First-principles data

Sr2TiRuO6 (Fm-3m) by MS-PBEl → magnetization M 0.20 μ_B/atom
trigonal Ir2YO6 (P-31m, trigonal) by r2SCAN+rVV10 → magnetization M 0.33 μ_B/atom
(0001) hexagonal UPt3 surface, 9.9 Å thick film by PBEsol+SOC (remark: doubtful) → magnetization M 0.25 μ_B/atom
Rh3Ni4, slab cut parallel to the (001) plane, ~12 Å thick ({100} of the parent cubic lattice), outermost Rh replaced by Ir by DFT (LDA) → magnetization M 0.24 μ_B/atom
(100) tetragonal VCu2 surface (I4/mmm, tetragonal), 8.8 Å thick film by DFT-r2SCAN → magnetization M 0.28 μ_B/atom
(100) tetragonal CaCoPdGe2 surface (I-4m2, tetragonal), 4.1 Å thick film by DFT-PBEsol → magnetization M 0.00 μ_B/atom
In2CrTeO8 (Cmmm) by MS0 → magnetization M 0.17 μ_B/atom
CeTeCl (P4/nmm), (001) surface, 8.1 Å film by DFT-HSE06 → magnetization M 0.33 μ_B/atom
tetragonal MnPd3Ga2 (P4/mmm, tetragonal) by DFT-PBEsol → magnetization M 0.70 μ_B/atom
NbMnFeAl (F-43m) by TASK → magnetization M 1.24 μ_B/atom
Ru2Co (P-6m2), (11-20) surface, 4.0 Å film by DFT-r2SCAN → magnetization M 1.12 μ_B/atom
monoclinic FeNi2B2 (C2/m, monoclinic) by DFT-r2SCAN → magnetization M 0.47 μ_B/atom
orthorhombic CeSi (Pnma, orthorhombic) by MS0 → magnetization M 0.63 μ_B/atom; vs lab value: saturation moment per atom 0.875 μB (orthorhombic FeB-type, single crystal)
Fe, slab cut parallel to the (0001) plane, ca. 8 Å thick, outermost iron exchanged for silver by MS0 → magnetization M 1.29 μ_B/atom
(100) tetragonal MnPdP surface (P4/nmm, tetragonal), 7.3 Å thick film by DFT-HSE06 → magnetization M 1.22 μ_B/atom
(100) orthorhombic CdVO3 surface (Pnma, orthorhombic), 21.4 Å thick film by DFT-HSE06 → magnetization M 0.20 μ_B/atom
(001) tetragonal MnNi2 surface (I41/amd, tetragonal), 5.4 Å thick film by DFT-HSE06 → magnetization M 1.86 μ_B/atom
wurtzite MnTe (P63mc), (11-20) surface, 4.4 Å film by DFT (LDA) (remark: not the ground state) → magnetization M 2.50 μ_B/atom
(11-20) rhombohedral CoPt3 surface (R-3m, rhombohedral), 13.6 Å thick film by DFT-PBEsol → magnetization M 0.70 μ_B/atom
LuFe4Ge2, (100) film, about 10 Å thick, with Sn for the outermost Ge by DFT-HSE06 → magnetization M 1.51 μ_B/atom
(11-20) rhombohedral Cr2HfVN4 surface (R3m, rhombohedral), 7.6 Å thick film by DFT-r2SCAN (remark: doubtful) → magnetization M 0.80 μ_B/atom
Mn2SnS6 (C2/m), sheet, 1 layer by v2-sregTM → magnetization M 0.67 μ_B/atom
(100) tetragonal U2Co2In surface (P4/mbm, tetragonal), 11.0 Å thick film by DFT-PBEsol → magnetization M 0.32 μ_B/atom
(110) cubic TaFe surface (Pm-3m, cubic), 4.3 Å thick film by DFT-PBEsol → magnetization M 0.00 μ_B/atom